Simulation summary

ordered WSe1.5S0.5 in #8 / r²SCAN / harmonic average of the effective mass of holes over crystal directions: 0.799 mₑ
Y3ScHfZrO10 in #8 / GGA-PBE / conduction-band effective mass: 0.61 mₑ
Ta2VN3(10-11) surface in #189, 4.8 Å slab / r²SCAN / electron affinity (EA): 3.86 eV
Rb3Bi(0001) surface in #194, 11.6 Å slab / optB86b-vdW (remark: doubtful: the gap is so narrow that the bands may be crossed or inverted) / calculated VBM–CBM gap: 0.03 eV
TiMoC in #156 / GGA-PBE / electronic DOS in a window of about ±0.2 eV centered on the Fermi energy: 0.625 states/eV per atom / average electron speed at the Fermi level: 1.983 10⁵ m/s
ordered Zr0.5Ti0.5O2(010) surface in #18, 5.1 Å slab / rigid-ion Morse (force field) / E_surf: 1.83 J/m2
CdHgZnTe3 in Imm2, (010) surface, 4.6 Å film / LDA (remark: doubtful: it includes the strain energy of another functional's geometry) / E_surf: 0.28 J/m2
ordered Ta0.5Nb0.5C(11-20) surface in #187, 4.6 Å slab / GGA-PBE / mean NN distance: 2.108 Å / geometric slab thickness excluding atomic radii: 2.820 Å / minimum nearest-neighbour distance: 2.053 Å
SrCuZnGe2(100) surface in #119, 8.5 Å slab / LDA (remark: doubtful) / electronic DOS in a window of about ±0.2 eV centered on the Fermi energy: 0.362 states/eV per atom
ZrTa2C3 in #71, V_Zr^{×}, 30 atoms per supercell, pure elements as reference / GGA-PBE / formation energy: 5.30 eV
NaCuCl2 in #156 / GGA-PBE / lowest optical phonon frequency at Γ (imaginary shown as negative): 22.49 cm-1
zinc-blende cadmium(II) selenide(110) surface, 4.4 Å slab / revPBE / ionization energy: 5.67 eV; vs expt.: CdSe (wurtzite, P63mc): ionisation energy 6.62 eV ((110) face, photothreshold)
ordered AgAl0.5Ga0.5S2 in #82, V_Ga^{×}, 32-site supercell / GGA-PBEsol (remark: doubtful) / M_tot per cell: 0.271 Bohr magnetons / maximum local spin moment: 0.022 Bohr magnetons
In2Al5 in C2/m / RPBE / volume: 20.7 Å3/atom
VTaMoNbO8 in #35 / GGA-PBE (remark: doubtful) / electronic DOS in a window of about ±0.4 eV centered on the Fermi energy: 0.695 states/eV per atom / spin polarisation of the electronic states near the Fermi level: 14.53 % / mixing energy relative to VTa2NbO8 and VMo2NbO8 in the Cmm2 structure: 52.70 meV per atom
Pt2Ni3 in #12, Mn_Ni (site 1 of 2), site fraction 1/18 / GGA-PBE / electronic DOS in a window of about ±0.4 eV centered on the Fermi energy: 1.401 states/eV per atom / spin polarisation of the electronic states near the Fermi level: -44.51 % / M_tot per cell: 19.47 Bohr magnetons / maximum local spin moment: 3.425 Bohr magnetons
monoclinic ZrO2 in P21/c / TPSS / calculated largest energy gap near the Fermi level: 3.737 eV / calculated energy separation between the highest filled and lowest empty states: 3.737 eV; vs expt.: band gap 5.5 eV
Janus PtSSe / PBE+D3(BJ) / average electron speed at the Fermi level: 4.036 10⁵ m/s
ordered Hf0.25Ti0.75O2 in #71, vanadium-for-titanium substitution (site 1 of 2), site fraction 1/9 / r²SCAN / length of lattice vector a: 6.044 Å / b lattice parameter: 6.555 Å / lattice constant c: 6.594 Å / average distance from the dopant site to its 6 nearest neighbors: 1.950 Å / change in average atomic volume: -0.490 %
Pt2CuAl in P4/mmm / GGA-PBEsol / electronic DOS in a window of about ±0.4 eV centered on the Fermi energy: 0.218 states/eV per atom
InGaAlP3 in #156 / GGA-PBEsol / volume: 21.9 Å3/atom
TaVP2 in #5 / GGA-PBEsol / E_f: -0.93 eV atom⁻¹
tetrataenite (NiFe), (110) facet, 3.5 Å slab / r²SCAN / electronic DOS in a window of about ±0.2 eV centered on the Fermi energy: 0.878 states/eV per atom / spin polarisation of the electronic states near the Fermi level: -74.31 % / maximum local spin moment: 3.113 Bohr magnetons
delafossite PdCoO2 / GGA-PBE / length of lattice vector a: 2.862 Å / lattice constant c: 17.91 Å / calculated density: 7.740 g/cm³ / mean NN distance: 1.939 Å / minimum nearest-neighbour distance: 1.911 Å; vs expt.: a = 2.83, c = 17.73 Å (3R delafossite, 300 K)
Nb2WMo2 in #166 / GGA-PBE (remark: doubtful: it includes the strain energy of another functional's geometry) / E_f: -0.06 eV atom⁻¹
plumbous fluoride, (001) slab, approximately 8 Å thick, with Cd on the outermost Pb sites / GLLB-SC / calculated VBM–CBM gap: 6.12 eV
BiSbSe2Te in #160, nanosheet, 1 monolayer / r2SCAN+rVV10 / harmonic average of the effective mass of holes over crystal directions: 0.480 mₑ
hafnium silicon selenide in #59, -1% biaxial strain in the (100) plane / GGA-PBEsol / length of lattice vector a: 3.548 Å / b lattice parameter: 3.610 Å / lattice constant c: 8.110 Å
NbMo2Al in #40, Ti_Nb, doped with 25% titanium / GGA-PBEsol / length of lattice vector a: 4.992 Å / b lattice parameter: 7.025 Å / lattice constant c: 7.052 Å / average distance from the dopant site to its 14 nearest neighbors: 2.891 Å / change in average atomic volume: -0.776 %
TiSnS4 in #12, nanosheet, 3-layer slab / PBE+D3(BJ) / cleaving energy: 0.42 J/m2
cubic barium metastannate in #221, K_Ba, site fraction 1/7 / GGA-PBEsol / substitution energy E_sub: 4.36 eV
V2RuCoSi2(100) surface in #31, 7.4 Å slab / r²SCAN / WF: 4.73 eV